Simulation summary

crystal	space group	case	method	remark	result	observed
rock-salt titanium carbide	Fm-3m	-	LDA	-	Poisson's ratio (Hill) 0.219; longitudinal sound velocity vl (polycrystalline) 10.34 km s⁻¹; isotropic aggregate VS 6.199 km s⁻¹; θD^el 957.4 K	Poisson's ratio = 0.186, longitudinal speed of sound = 10.03 km/s (298 K), transverse speed of sound = 6.1 km/s (ceramic, 96% dense, pulse-echo ultrasonic), Debye temperature = 923 K
fluorite-type tin dioxide	Fm-3m	-	PBEsol	doubtful	Poisson's ratio (Hill) 0.363	SnO2 (P42/mnm): Poisson's ratio = 0.291 (polycrystal, 293 K)
silicon	-	-	PBE	-	Poisson's ratio (Hill) 0.215; Vickers hardness (empirical model) 9.464 GPa; longitudinal sound velocity vl (polycrystalline) 8.694 km s⁻¹; isotropic aggregate VS 5.241 km s⁻¹; θD^el 631.0 K	Poisson's ratio = 0.28 (diamond cubic, 300 K, (100) orientation), Knoop hardness = 1150 kgf/mm² (cubic, 298 K), longitudinal speed of sound = 8430 m/s, transverse speed of sound = 5.84 km/s, Debye temperature = 645 K (compiled low-temperature limit)
cesium bromide	Pm-3m	with the lattice vectors of CsCl	PBE	-	Poisson's ratio (Hill) 0.291; longitudinal sound velocity vl (polycrystalline) 3.203 km s⁻¹; isotropic aggregate VS 1.737 km s⁻¹; θD^el 176.5 K	unstrained CsBr (CsCl type, Pm-3m): longitudinal speed of sound = 2.491 km/s (single crystal, 286 K, Hill average of single-crystal constants, ultrasonic pulse), transverse speed of sound = 1.413 km/s (single crystal, 286 K, Hill average of single-crystal constants, ultrasonic pulse); unstrained CsBr (Pm-3m): Poisson's ratio = 0.257 (polycrystal, 300 K, Hill average computed from single-crystal elastic constants), Debye temperature = 125 K
Zr₄CN₃	Pm-3m	-	PBEsol	-	Poisson's ratio (Hill) 0.234; longitudinal sound velocity vl (polycrystalline) 8.226 km s⁻¹; isotropic aggregate VS 4.849 km s⁻¹; θD^el 698.0 K	-
ordered Ba₀.₅Ca₀.₅NbO₃	Fm-3m	with the lattice vectors of BaSrNb₂O₆	r2SCAN	-	Poisson's ratio (Hill) 0.295; longitudinal sound velocity vl (polycrystalline) 7.158 km s⁻¹; isotropic aggregate VS 3.857 km s⁻¹; θD^el 538.5 K	-
cubic perovskite strontium stannate	-	at p = 12 GPa	PBE	-	Poisson's ratio (Hill) 0.274; longitudinal sound velocity vl (polycrystalline) 7.197 km s⁻¹; isotropic aggregate VS 4.019 km s⁻¹; θD^el 567.7 K	-
cubic barium titanate	-	-	PBEsol	-	Poisson's ratio (Hill) 0.233; longitudinal sound velocity vl (polycrystalline) 7.402 km s⁻¹; isotropic aggregate VS 4.367 km s⁻¹; θD^el 618.6 K	BaTiO3 (P4mm): Poisson's ratio = 0.34 (ceramic, 298 K, about 99% dense, ultrasonic), longitudinal speed of sound = 5.47 km/s (thickness mode of piezoelectric plate), transverse speed of sound = 3160 m/s (298 K, poled ceramic, constant D)